Computed values

hexagonal mercuric oxide, uniaxial strain ∥ [1-100]: +0.75%
functional: PBE+D3(BJ)
cell volume per atom: 17.0 Å³/atom
experimental value: unstrained HgO (Imm2): volume = 16.13 Å³/atom (diffraction)